Computed values

RuNi2Ge [Fm-3m]; SevenNet-l3i5 (machine-learned potential) (remark: without LO-TO splitting); top zone-centre optical mode: 166 cm-1
w-BN, -3% strain applied along the [0001] axis; DFT-r2SCAN (remark: without LO-TO splitting); top zone-centre optical mode: 1169 cm-1; vs expt.: unstrained BN (hexagonal, AA' stacking, P63/mmc): highest zone-centre phonon 1366 cm⁻¹ (Raman spectroscopy)
L12 Ir3Ta [#221]; PET-OMat-S (machine-learned potential) (remark: without LO-TO splitting); top zone-centre optical mode: 169 cm-1
C, 2D sheet, uniaxial strain of -1% in the sheet plane, transverse to the shortest primitive vector; DFT-PBE (remark: without LO-TO splitting); top zone-centre optical mode: 1591 cm-1
hexagonal Ba-Au compound BaAu5 [#191]; DFT-r2SCAN (remark: without LO-TO splitting); top zone-centre optical mode: 163 cm-1
tetragonal Ti-Ru-Ir-Al compound TiRuIrAl [#99], +2% strain applied along the [110] axis; DFT-PBEsol (remark: without LO-TO splitting); top zone-centre optical mode: 408 cm-1
hexagonal Cu-Al compound CuAl [#187]; DFT-PBE (remark: without LO-TO splitting); top zone-centre optical mode: 301 cm-1
trigonal ordered Hg0.25Zn0.75Se [#156]; Stillinger-Weber (force field) (remark: without LO-TO splitting); top zone-centre optical mode: 329 cm-1
cubic ordered GaAs0.75P0.25 [#215], keeping the In4As3P lattice; PET-OMat-S+D3(BJ) (machine-learned potential) (remark: without LO-TO splitting); top zone-centre optical mode: 245 cm-1
ZnIn2Se4 [I-4]; DFT-PBE (remark: without LO-TO splitting); top zone-centre optical mode: 201 cm-1
t-BaF4Sn, +2% strain applied along the [110] axis; PBE+D3(BJ) (remark: without LO-TO splitting); top zone-centre optical mode: 442 cm-1; vs expt.: BaF4Sn (P4/nmm): highest zone-centre phonon 467 cm⁻¹ (powder, Raman at ambient pressure)
tetragonal ordered Cd0.5Zn0.5S [#115]; Stillinger-Weber (force field) (remark: without LO-TO splitting); top zone-centre optical mode: 450 cm-1
hexagonal-diamond Ge [#194], ε_biax = -3% in the (0001) plane; PET-OMat-S (machine-learned potential) (remark: without LO-TO splitting); top zone-centre optical mode: 296 cm-1; vs expt.: unstrained Ge (4-layer polytype, P63/mmc): highest zone-centre phonon 299 cm⁻¹ (powder, Raman)
trigonal Al6As2PSb3 [#156]; DFT (LDA) (remark: without LO-TO splitting); top zone-centre optical mode: 426 cm-1
tetragonal SrPbRu2O6 (strontium lead ruthenium oxide) [#121]; SevenNet-l3i5 (machine-learned potential) (remark: without LO-TO splitting); top zone-centre optical mode: 549 cm-1
GeSi3 [P3m1]; PET-MAD-S 1.6 (machine-learned potential) (remark: without LO-TO splitting); top zone-centre optical mode: 495 cm-1; vs expt.: Si0.75Ge0.25 (diamond-type random alloy, Fd-3m): highest zone-centre phonon 502 cm⁻¹ (film, 300 K, Raman scattering)